Computed values

r2SCAN meta-GGA gives LaYIrO$_{5}$ (#12) an energy of formation of -2.69 eV/atom.
r2SCAN+rVV10 gives ZrSnS$_{4}$ (#31) a net moment of 0.00 μB/atom.
r2SCAN meta-GGA gives Ca$_{2}$Al$_{5}$F$_{19}$ (#2) (non-spin-polarized) a volume of 11.4 Å³/atom.
r2SCAN meta-GGA predicts that Cr$_{2}$Ge (#139) has an energy of formation of 0.05 eV/atom.
GGA-PBEsol gives the (211) surface of ScV4Pt5 (P4/m) a surface energy of 2.27 J/m2.
HSE06 hybrid DFT predicts that titanium(III) oxide (Ti$_{2}$O$_{3}$) (#71) has an energy of formation of -3.09 eV/atom. When Ti2O3 (R-3c) is measured, the formation enthalpy is -1518 kJ/mol.
r2SCAN+rVV10 gives In$_{2}$SnO$_{4}$ (#14) a calculated least direct gap of 0.40 eV.
r2SCAN+rVV10 predicts that Hg2In2Se3 (R-3m) has a volume of 24.9 Å³/atom.
r2SCAN meta-GGA predicts that Na$_{2}$Mn$_{2}$GaTe$_{5}$ (#5) (remark: the magnetic order is undecided) has a largest atomic moment of 4.22 μB, a magnetisation of 0.33 T, a size of the spin polarisation at Fermi level of 100 % and a lead of parallel spins over the best other order of 1 meV per magnetic atom.
r2SCAN meta-GGA gives the Fe$_{2}$Co$_{4}$AlGe (11$\bar{2}$0) surface (#166) a surface energy of 2.33 J/m2.
r2SCAN meta-GGA predicts that AgTiVO$_{5}$ (#31) has a calculated band gap of 1.60 eV.
r2SCAN+U gives BaCuFeF$_{6}$ (#166) a density of 4.21 g/cm³ and an energy above competing phases of 135 meV/atom.
HSE06 hybrid DFT gives bismuth phosphate (BiPO$_{4}$) (#62) a calculated least direct gap of 5.22 eV and a calculated band gap with spin-orbit coupling of 4.55 eV. In experiments on BiPO4 (P21/c), the band gap is 3.87 eV (powder, diffuse reflectance).
r2SCAN meta-GGA predicts that Ti$_{2}$Co$_{3}$RhIn$_{2}$ (#129) has a density of 8.72 g/cm³, an energy above competing phases of 4 meV/atom, a cohesive energy of 4.62 eV/atom and a states at Fermi level of 0.29 per eV per atom.
r2SCAN meta-GGA gives Sr$_{8}$Ni$_{4}$O$_{15}$ (#115) (remark: the magnetic order is undecided) a largest atomic moment of 0.58 μB, a magnetisation of 0.00 T, a size of the spin polarisation at Fermi level of 0.00 % and a lead of parallel spins over the best other order of 0.0 meV per magnetic atom.
r2SCAN meta-GGA gives NbFeB (P-62m) a net moment of 0.12 μB/atom.